Computed values

Task: estimate the LDA result for C1 N3 Ti4 (Cmmm) (+2% biaxial strain in the (001) plane, other dimensions held).
Answer: average DOS within approximately ±0.2 eV of the Fermi level 0.355 states/eV per atom, total energy per atom referenced to zero strain 16.84 meV/atom and mean in-plane stress σ_∥ (positive = tensile) 13.96 GPa

Q: What does EAM (force field) give for Co1 Pd1 (P3m1) (+0.75% uniaxial strain along [1-100])?
A: The total energy per atom referenced to zero strain is 0.387 meV/atom and the uniaxial tensile stress (negative in compression) is 1.257 GPa.

Task: estimate the PBE result for C4 Si3 Ti1 (P-4m2) (remark: doubtful: it includes the strain energy of another functional's geometry).
Answer: E_f -0.15 eV/atom

Q: What does PBE give for ZnSiN2 (R3m)?
A: The atomic volume is 10.8 Å³ per atom.

Task: estimate the PBE result for an atomically thin sheet of Bi1 Sb1 Se1 Te2.
Answer: m_h* (harmonic average over directions) 0.311 m_e and in-plane ⟨Y_2D⟩ 59.05 N/m

Q: What does r2SCAN give for Fe7 Mo1 (P-6m2) (at 4 GPa)?
A: The atomic volume is 10.5 Å³ per atom.

Q: What does PBE give for spinel CdCr2S4 (Fd-3m) (spins ferromagnetic)?
A: The lattice constant a is 10.30 Å, the mass per unit volume is 4.187 g/cc and the mean nearest-neighbour distance is 2.436 Å.
In the lab, CdCr2S4 (spinel, Fd-3m) shows a density of 4.23 g/cm³ (experimental density). In the lab, CdCr2S4 (spinel, Fd-3m) shows a = 10.21 Å.

Task: estimate the r2SCAN result for TaNb3P4 (C2) (+0.75% uniaxial strain along [100]).
Answer: longest Nb bond length in the first coordination shell 2.557 Å and average strain perpendicular to the loading direction -0.163 %

Q: What does HSE06 give for an atomically thin sheet of Pt2 S1 Se3 (remark: doubtful)?
A: The valence band maximum below the vacuum level is 6.16 eV.

Q: What does PBE+U give for O9 Ti2 V4 (P-3c1)?
A: The atomic volume is 10.8 Å³ per atom.

Q: What does PBE+D3(BJ) give for orthorhombic tridymite (SiO2) (C2221) (+2.4% biaxial strain in the (001) plane, other dimensions held)?
A: The total energy per atom referenced to zero strain is 3.984 meV/atom and the mean in-plane stress σ_∥ (positive = tensile) is 1.884 GPa.

Task: estimate the PET-OMat-S (machine-learned potential) result for C1 Nb1 Ta1 (P2/m) (+1% biaxial strain in the (001) plane, other dimensions held).
Answer: total energy per atom referenced to zero strain 4.612 meV/atom and mean in-plane stress σ_∥ (positive = tensile) 5.128 GPa

Task: estimate the PBE result for Ga1 N3 Sc2 (Immm) (on the lattice of Sc2InN3).
Answer: Hill shear modulus 65.48 GPa and VRH-averaged elastic modulus E 168.2 GPa

Task: estimate the PBEsol result for Ga1 N6 Y5 (Cm) (remark: doubtful: it includes the strain energy of another functional's geometry).
Answer: E_f -1.45 eV/atom

Task: estimate the PET-MAD-S 1.6+D3(BJ) (machine-learned potential) result for Cd1 Hg1 I4 (C2/m).
Answer: E_f -0.76 eV/atom

Task: estimate the PBE result for Li2NbTaO6 (R-3).
Answer: E_f -2.65 eV/atom

Task: estimate the LDA result for Hf3 Nb2 Te10 (P-3m1).
Answer: calculated bandgap 0.00 eV

Q: What does PBE give for Tl5Sb4Bi (I-4m2)?
A: The lowest optical-branch frequency at the BZ center (negative for an imaginary mode) is 13.47 1/cm.

Q: What does MACE-MPA-0 (machine-learned potential) give for Pt1 Rh1 W6 (P4/mmm) (+2% biaxial strain in the (001) plane)?
A: The total energy per atom referenced to zero strain is 7.487 meV/atom and the mean in-plane stress σ_∥ (positive = tensile) is 3.482 GPa.

Q: What does PBE+U give for Cs2 F5 Ni1 Rb1 (P4/mbm)?
A: The magnetic moment is 0.22 Bohr magnetons per atom.

Task: estimate the MACE-MPA-0 (machine-learned potential) result for As3 Ga2 In1 (Imm2) (+1% biaxial strain in the (010) plane).
Answer: lowest optical-branch frequency at the BZ center (negative for an imaginary mode) 60.23 1/cm

Task: estimate the LDA result for Hf2 O8 Si1 Ti1 (I-4m2) (+2% biaxial strain in the (001) plane).
Answer: calculated bandgap 3.84 eV

Q: What does r²SCAN+D3(BJ) give for Se2 Si1 (I-42d) (remark: without LO-TO splitting)?
A: The maximum zone-center phonon frequency (no LO-TO splitting) is 452 1/cm.
As measured, Se2 Si1 (bulk chain structure of edge-sharing tetrahedra, Ibam) has a highest zone-centre phonon of 515 cm⁻¹ (Raman).

Q: What does r2SCAN give for YLaCl6 (P-6) (+3% biaxial strain in the (0001) plane)?
A: The atomic volume is 26.1 Å³ per atom.

Q: What does PET-OMAD-S (machine-learned potential) give for SiP2O7 (P63/m) (+2% biaxial strain in the (0001) plane)?
A: The atomic volume is 12.2 Å³ per atom.
In the lab, unstrained SiP2O7 (P21/c) shows a volume of 11.01 Å³/atom (diffraction).

Task: estimate the HSE06@PBE result for B1 Be2 F2 Na1 O3 (R32) (at 5 GPa).
Answer: calculated bandgap 8.91 eV

Q: What does LDA give for Ca1 Ga1 Ge1 H1 (P3m1) (-1% biaxial strain in the (0001) plane)?
A: The atomic volume is 16.2 Å³ per atom.
In experiments on unstrained Ca1 Ga1 Ge1 H1 (P3m1), the volume is 17.90 Å³/atom (diffraction).

Task: estimate the PBEsol result for Be3 Mn1 (Pm-3m).
Answer: atomic volume 8.4 Å³ per atom

Task: estimate the PBEsol result for Mo6NiSe8 (R-3).
Answer: mass per unit volume 7.419 g/cc, mean nearest-neighbour distance 2.468 Å, lattice constant a 9.521 Å, unit-cell parameter c 10.83 Å and mean Ni-site bond distance (CN = 2) 2.268 Å

Task: estimate the MS2 result for chalcopyrite BeSiAs2 (I-42d).
Answer: m_h* (harmonic average over directions) 0.258 m_e

Q: What does LDA give for ScInO3 (R32) (remark: doubtful)?
A: The m_h* (harmonic average over directions) is 1.377 m_e.

Q: What does PBEsol give for Zn3GeO4 (Cm) (at 2 GPa) (remark: doubtful)?
A: The lattice constant a is 5.528 Å, the mean nearest-neighbour distance is 1.930 Å, the minimum first-shell distance around O is 1.877 Å and the longest O bond length in the first coordination shell is 2.147 Å.